First-principles data

With MACE-MPA-0 (machine-learned potential), we obtain for Ge4 Nb1 W1 [P4/mmm, tetragonal] a Voigt–Reuss–Hill shear modulus of 108.8 GPa, a VRH Young's modulus of 265.6 GPa, a c11 of 260.4 GPa, a c12 of 115.1 GPa, a c13 of 84.78 GPa and a c33 of 341.8 GPa.

With PET-OMAD-S (machine-learned potential), we obtain for ordered Sc₀.₅In₀.₅N [P4̄m2, tetragonal] a Voigt–Reuss–Hill shear modulus of 43.15 GPa, a VRH Young's modulus of 117.1 GPa, a c11 of 219.3 GPa, a c12 of 75.44 GPa, a c13 of 116.2 GPa and a c33 of 173.9 GPa.

Calculations on C3 Hf1 Ta1 W1 [I4mm, tetragonal] with PET-OMAD-S (machine-learned potential) yield a Voigt–Reuss–Hill shear modulus of 139.5 GPa, a VRH Young's modulus of 361.7 GPa, a c11 of 499.1 GPa, a c12 of 260.1 GPa, a c13 of 127.2 GPa and a c33 of 630.6 GPa.

With PBEsol, we obtain for zinc-blende InP [F-43m] (+2% biaxial strain in the (110) plane) a Voigt–Reuss–Hill shear modulus of 31.74 GPa, a VRH Young's modulus of 80.63 GPa, a strain energy of 8.030 meV atom⁻¹, a mean in-plane normal stress in the tension-positive convention of 2.491 GPa and a Voigt-Reuss-Hill Poisson ratio ν_VRH of 0.270. In the lab, unstrained InP (F-43m) shows a shear modulus of 34.3 GPa (isotropic average of measured elastic constants), a Young's modulus of 89 GPa and a Poisson's ratio of 0.292 (isotropic average of measured elastic constants).

Calculations on wurtzite cuprous iodide [P6₃mc, hexagonal] with PBEsol yield a Voigt–Reuss–Hill shear modulus of 16.60 GPa, a VRH Young's modulus of 44.76 GPa, a c11 of 72.01 GPa, a c12 of 40.20 GPa and a c13 of 32.51 GPa.

Calculations on KLaS₂ (potassium lanthanum sulfide) [R3̄m, rhombohedral] with PET-OMAD-S (machine-learned potential) yield a Voigt–Reuss–Hill shear modulus of 19.30 GPa, a VRH Young's modulus of 49.25 GPa, a Voigt-Reuss-Hill Poisson ratio ν_VRH of 0.276, a polycrystalline P-wave velocity of 4.186 km/s, a polycrystalline shear wave velocity of 2.330 km/s and a Debye temperature (elastic) of 253.6 K.

With PET-OMat-S (machine-learned potential), we obtain for AlMoC2 [P-6m2] a Voigt–Reuss–Hill shear modulus of 74.97 GPa, a VRH Young's modulus of 200.8 GPa, a Voigt-Reuss-Hill Poisson ratio ν_VRH of 0.339, a polycrystalline P-wave velocity of 7.669 km/s, a polycrystalline shear wave velocity of 3.783 km/s and a Debye temperature (elastic) of 557.8 K.

Calculations on GaBNP [P3m1] (+3.6% biaxial strain in the (0001) plane) with PBEsol yield a Voigt–Reuss–Hill shear modulus of 107.8 GPa, a VRH Young's modulus of 252.2 GPa, a c11 of 276.5 GPa, a c12 of 37.51 GPa and a c13 of 35.26 GPa.

Calculations on B2 IrAl [Pm-3m] with PBE yield a Voigt–Reuss–Hill shear modulus of 102.1 GPa, a VRH Young's modulus of 267.0 GPa, a c11 of 329.8 GPa, a c12 of 182.8 GPa, a c44 of 127.2 GPa and a Voigt-Reuss-Hill Poisson ratio ν_VRH of 0.308.

With PET-OMAD-S (machine-learned potential), we obtain for ordered SrTe₀.₂₅Se₀.₇₅ [Pm3̄m, cubic] a Voigt–Reuss–Hill shear modulus of 25.88 GPa, a VRH Young's modulus of 65.28 GPa, an ω_max(Γ) of the simulation cell of 169.9 cm⁻¹, a SrSe–SrTe mixing energy (Fm3̄m endmembers as reference) of 30.11 meV atom⁻¹, a Voigt-Reuss-Hill Poisson ratio ν_VRH of 0.261 and a polycrystalline P-wave velocity of 4.118 km/s.

Calculations on ordered Sr₀.₅Ca₀.₅S [P4/mmm, tetragonal] with PET-OMAD-S (machine-learned potential) yield a Voigt–Reuss–Hill shear modulus of 35.68 GPa, a VRH Young's modulus of 88.32 GPa, an ω_max(Γ) of the simulation cell of 249.8 cm⁻¹, a CaS–SrS mixing energy (Fm3̄m endmembers as reference) of 29.08 meV atom⁻¹, a Voigt-Reuss-Hill Poisson ratio ν_VRH of 0.238 and a polycrystalline P-wave velocity of 5.660 km/s.

Calculations on Rb1 S2 Y1 [R3̄m, rhombohedral] (+1.6% isotropic strain within the (0001) plane) with PBEsol yield a Voigt–Reuss–Hill shear modulus of 27.74 GPa, a VRH Young's modulus of 68.44 GPa, a c11 of 84.66 GPa, a c12 of 21.83 GPa and a c13 of 24.13 GPa.

With PBEsol, we obtain for rhombohedral aluminium carbide (+0.5% isotropic strain within the (0001) plane) a Voigt–Reuss–Hill shear modulus of 112.7 GPa, a VRH Young's modulus of 273.8 GPa, a c11 of 318.6 GPa, a c12 of 112.9 GPa and a c13 of 52.71 GPa.

With MACE-MPA-0 (machine-learned potential), we obtain for Ag1 Al3 [P4/mmm, tetragonal] a Voigt–Reuss–Hill shear modulus of 21.08 GPa, a VRH Young's modulus of 58.57 GPa, a c11 of 120.8 GPa, a c12 of 73.79 GPa, a c13 of 69.47 GPa and a c33 of 126.1 GPa.

Calculations on antifluorite dipotassium telluride (under an applied pressure of 4.5 GPa) with PBEsol yield a Voigt–Reuss–Hill shear modulus of 4.82 GPa, a VRH Young's modulus of 13.78 GPa, a c11 of 39.60 GPa, a c12 of 29.14 GPa and a c44 of 4.57 GPa.

With PBEsol, we obtain for rock-salt PbSe [Fm-3m] a Voigt–Reuss–Hill shear modulus of 30.35 GPa, a VRH Young's modulus of 76.66 GPa, a c11 of 138.6 GPa, a c12 of 11.63 GPa, a c44 of 17.59 GPa and an ω_max(Γ) of the simulation cell of 89.65 cm⁻¹. Measurements on it find a shear modulus of 26.2 GPa (isotropic average of measured elastic constants), a Young's modulus of 65.2 GPa (300 K, from measured sound speeds, ultrasonic pulse-echo), a C11 of 123.7 GPa (rock salt, 298 K), a C12 of 19.8 GPa (rock salt, 195.8 K) and a C44 of 15.53 GPa (cubic, single crystal, 298 K).

Calculations on ordered KBr₀.₅Cl₀.₅ [P4/mmm, tetragonal] with PET-OMAD-S (machine-learned potential) yield a Voigt–Reuss–Hill shear modulus of 8.70 GPa, a VRH Young's modulus of 22.09 GPa, an ω_max(Γ) of the simulation cell of 137.7 cm⁻¹, a KCl–KBr mixing energy (Fm3̄m endmembers as reference) of 8.686 meV atom⁻¹, a Voigt-Reuss-Hill Poisson ratio ν_VRH of 0.270 and a polycrystalline P-wave velocity of 3.362 km/s.

With PBE, we obtain for LiHF2 [R-3m] a Voigt–Reuss–Hill shear modulus of 20.25 GPa, a VRH Young's modulus of 53.11 GPa, a c11 of 65.00 GPa, a c12 of 21.11 GPa and a c13 of 26.13 GPa.

Calculations on ilmenite LN with PBEsol yield a Voigt–Reuss–Hill shear modulus of 39.93 GPa, a VRH Young's modulus of 104.2 GPa, a c11 of 219.8 GPa, a c12 of 108.1 GPa, a c13 of 20.90 GPa and a c33 of 125.4 GPa. When LiNbO3 (R3c) is measured, the shear modulus is 68 GPa and the Young's modulus is 170 GPa.

With PET-OMAD-S (machine-learned potential), we obtain for c-boron nitride a Voigt–Reuss–Hill shear modulus of 337.3 GPa, a VRH Young's modulus of 772.9 GPa, a c11 of 708.0 GPa, a c12 of 191.6 GPa, a c44 of 403.3 GPa and a Voigt-Reuss-Hill Poisson ratio ν_VRH of 0.146. When it is measured, the shear modulus is 405 GPa (cubic, polycrystal, 298 K), the Young's modulus is 909 GPa (single crystal), the C11 is 820 GPa, the C12 is 190 GPa (cubic, 298 K), the C44 is 480 GPa and the Poisson's ratio is 0.121 (cubic, 298 K, isotropic aggregate average from single-crystal elastic constants).

With SevenNet-l3i5 (machine-learned potential), we obtain for Ir1 Ru5 [R32, rhombohedral] a Voigt–Reuss–Hill shear modulus of 92.94 GPa, a VRH Young's modulus of 254.0 GPa, a c11 of 425.6 GPa, a c12 of 261.0 GPa, a c13 of 248.9 GPa and a c33 of 492.1 GPa.

Calculations on B1 Ca3 N3 [P4/mmm, tetragonal] (-3.6% isotropic strain within the (001) plane) with PBEsol yield a Voigt–Reuss–Hill shear modulus of 34.68 GPa, a VRH Young's modulus of 93.98 GPa, a c11 of 222.9 GPa, a c12 of 73.33 GPa and a c13 of 62.46 GPa.

Calculations on Ag1 Mo3 [Pm3̄n, cubic] with PET-OMat-S (machine-learned potential) yield a Voigt–Reuss–Hill shear modulus of 41.72 GPa, a VRH Young's modulus of 117.4 GPa, a c11 of 340.3 GPa, a c12 of 143.8 GPa, a c44 of 21.48 GPa and a Voigt-Reuss-Hill Poisson ratio ν_VRH of 0.407.

Calculations on ZrNi2Si2 [Fmmm] with PET-OMAD-S (machine-learned potential) yield a Voigt–Reuss–Hill shear modulus of 67.17 GPa, a VRH Young's modulus of 177.8 GPa, a Voigt-Reuss-Hill Poisson ratio ν_VRH of 0.323, a polycrystalline P-wave velocity of 6.264 km/s, a polycrystalline shear wave velocity of 3.202 km/s and a Debye temperature (elastic) of 449.4 K.